Computed values

## rocksalt rubidium fluoride
revPBE results
remark: without LO-TO splitting
maximum zone-center phonon frequency (no LO-TO splitting): 110 1/cm
experimental value: highest zone-centre phonon 156 cm⁻¹ (far-infrared reflection)

## Al5Ta3 [Pmmm]
PET-MAD-S 1.6 (machine-learned potential) results
E_f: -0.28 eV/atom

## ZrTi3Si8 [C222], +1% biaxial strain in the (001) plane
PBE results
longest Ti–neighbour distance in the first coordination sphere: 2.884 Å
strain perpendicular to the (001) plane: -0.327 %

## β-Si3N4 [P63/m], +1.5% biaxial strain in the (0001) plane, other dimensions held
PBE results
frequency of the lowest Γ-point optical mode (negative values denote imaginary frequencies): 184.2 1/cm
orientationally averaged electronic relative permittivity εr,∞: 4.332
experimental value: unstrained Si3N4 (P63/m): electronic permittivity 4

## O3-sodium cobalt oxide, +0.8% strain applied along the [1-100] axis
HSE06 results
calculated smallest direct gap: 4.205 eV

## TaVNb2S8, sheet, +1.2% biaxial strain in its plane
PBE results
electronic DOS in a window of about ±0.2 eV centered on the Fermi energy: 0.558 states/eV per atom
largest local spin magnetic moment μ_spin: 1.361 Bohr magnetons
E(ε) − E(0): 2.400 meV atom⁻¹
avg. in-plane σ2D (tension > 0): 1.076 N/m

## TaWS3Se [P3m1], +0.5% biaxial strain in the (0001) plane
LAK results
electronic DOS in a window of about ±0.2 eV centered on the Fermi energy: 0.387 states/eV per atom

## ordered Ba0.5Sr0.5TiO3 [Cm], -1% isotropic strain within the (001) plane
MACE-MPA-0+D3(BJ) (machine-learned potential) results
remark: without LO-TO splitting
maximum zone-center phonon frequency (no LO-TO splitting): 775 1/cm

## Ni2CoSO6 [R3]
PBE results
total magnetic moment per atom: 0.30 μB per atom

## FeNi2 [Cmmm]
PBEsol results
remark: doubtful: it includes the strain energy of another functional's geometry
energy relative to the ordered I4/mmm structure: -17.93 meV atom⁻¹

## MgCd2ZnSe4 [P3m1]
PBE0 results
calculated smallest direct gap: 2.657 eV

## GeSb2S4 [R-3m]
LDA results
remark: doubtful: it includes the strain energy of another functional's geometry
E_f: -0.14 eV/atom

## Nb2AlScO8 [C222], +1.2% isotropic strain within the (010) plane
GLLB-SC results
calculated band gap Eg: 4.01 eV

## ordered W0.5Mo0.5O3 [P4mm], -1% isotropic strain within the (001) plane
LDA results
E(ε) − E(0): 3.883 meV atom⁻¹
average in-plane stress (σxx + σyy)/2 (tensile > 0): -4.501 GPa

## rocksalt hafnium carbide
WC+SOC results
electronic DOS in a window of about ±0.2 eV centered on the Fermi energy: 0.140 states/eV per atom

## CuMgTe2 [P3m1]
PET-OMat-S (machine-learned potential) results
Voigt–Reuss–Hill shear modulus: 6.60 GPa
isotropic Young's modulus in the Voigt–Reuss–Hill (VRH) scheme: 18.76 GPa
elastic tensor component C11: 48.35 GPa
elastic tensor component C12: 34.50 GPa
elastic tensor component C13: 33.03 GPa
elastic tensor component C33: 64.01 GPa

## NbZrO4 [Pmmn]
revTPSS results
remark: doubtful: it includes the strain energy of another functional's geometry
E_f: -2.80 eV/atom

## copper(II) bromide [P4/mmm]
LDA results
Fermi-surface average of vF: 4.831 10⁵ m/s
elastic tensor component C11: 133.2 GPa
elastic tensor component C12: 41.99 GPa
elastic tensor component C13: 11.14 GPa
elastic tensor component C33: 10.87 GPa
elastic tensor component C44: -2.65 GPa

## LiTaO3 [Cmcm]
PBEsol results
energy relative to the Pnma phase: 88.74 meV atom⁻¹

## Al2RuBiO6 [R3]
SevenNet-l3i5 (machine-learned potential) results
mean atomic volume: 10.7 A^3/atom

## omega-phase titanium
PET-OMat-S (machine-learned potential) results
frequency of the lowest Γ-point optical mode (negative values denote imaginary frequencies): 102.0 1/cm

## PbY3C [Pm-3m]
PBE results
calculated band gap Eg: 0.00 eV

## beta′-AgMg
SCAN results
electronic DOS in a window of about ±0.2 eV centered on the Fermi energy: 0.262 states/eV per atom
Fermi-surface average of vF: 13.40 10⁵ m/s
Voigt–Reuss–Hill shear modulus: 37.84 GPa
isotropic Young's modulus in the Voigt–Reuss–Hill (VRH) scheme: 97.70 GPa
elastic tensor component C11: 105.5 GPa
elastic tensor component C12: 64.07 GPa
experimental value: C11 85.35 GPa (beta', single crystal, 200 K), C12 56 GPa (B2, single crystal, 298 K)

## Mo3VN4 [P-3m1]
PBE results
electronic DOS in a window of about ±0.2 eV centered on the Fermi energy: 0.442 states/eV per atom